Simulation summary

formula & space group & method & volume [Å³ per atom] & observed \\
\hline
MgCu2-type ZrW$_{2}$ & - & PET-OMAD-S (machine-learned potential) & 18 & volume = 18.36 Å³/atom (diffraction) \\
Hf$_{3}$Te$_{2}$Se & R32, #155 & optPBE-vdW & 23 & - \\